Simulation summary

1. AgMgHBr2 [Pmmm]: MACE-MPA-0 (machine-learned potential) (remark: without LO-TO splitting) highest-frequency Γ mode without LO–TO splitting 1687 cm^-1
2. Ge3As4 [I-43d, No. 220], +1.6% biaxial strain in the (001) plane: DFT (r2SCAN) volume 23 Å³/atom
3. Ga4TeSe2S [P3m1, No. 156], P3m1 order with 0% unlike pairs: PBE+D3(BJ) relative energy vs. the P3m1 ordering with 25% heteroatomic pairs 0.110 meV atom⁻¹
4. InTe [Fm-3m], -3% uniaxial strain along [001]: DFT (r2SCAN) volume 30 Å³/atom; vs expt.: unstrained InTe (Fm-3m): volume = 29.22 Å³/atom (diffraction)
5. InAlO3 [R3c, No. 161], -3% uniaxial strain along [11-20]: HSE06@PBE theoretical E_g^dir 4.314 eV
6. TeMoO6 [P4/mbm, No. 127], at 15 GPa: DFT (PBEsol) (remark: doubtful) CBM effective mass 0.15 m_e
7. TaW3Se4Te4 [Pmm2, No. 25]: PBE+D3(BJ) density of states within about 0.4 eV of the Fermi energy 0.259 states/eV per atom
8. ordered In0.25Ga0.75Te [P3m1, No. 156]: optB88-vdW harmonic average of the effective mass of holes over crystal directions 0.130 m_e
9. Fe3Co2Cu7 [P-4m2], at 4 GPa: DFT (PBEsol) lattice constant a 3.567 Å, length of lattice vector c 10.45 Å, D_calc 9.120 g/cc, mean distance to the closest neighbouring atom 2.464 Å, shortest bond length from Co to its first coordination sphere 2.437 Å, maximum distance from Co to its first-shell neighbors 2.522 Å
10. GaIn3SbAs3 [R3m, No. 160]: DFT (PBE) lattice constant a 4.385 Å, length of lattice vector c 42.87 Å, D_calc 5.309 g/cc, mean distance to the closest neighbouring atom 2.634 Å, shortest bond length from As to its first coordination sphere 2.492 Å, maximum distance from As to its first-shell neighbors 2.684 Å
11. Sc2MgO4 [I4/mmm, No. 139]: DFT (PBE) heat of formation -2.8 eV per atom
12. CaCu5-type LaCo5 [P6/mmm]: DFT (PBEsol) heat of formation 0.0 eV per atom
13. MoTaSe4 [P-6m2, No. 187]: rev-vdW-DF2 heat of formation -0.7 eV per atom
14. titanium monosilicide [Cmmm, No. 65], -1.5% biaxial strain in the (001) plane: DFT (PBE) volume 14 Å³/atom
15. B3AlP4 [Cm, No. 8]: DFT (r2SCAN) CBM effective mass 0.35 m_e
16. Ga6Zr2C [Fm-3m, No. 225]: DFT-LDA density of states within about 0.2 eV of the Fermi energy 0.574 states/eV per atom